Computed values

Compound; Space group; Functional; Theoretical E_g [eV]; experimental value
vacancy-ordered double perovskite Cs2TeBr6; Fm-3m; HSEsol; 2.6; optical gap = 2.68 eV (powder, UV-visible absorption)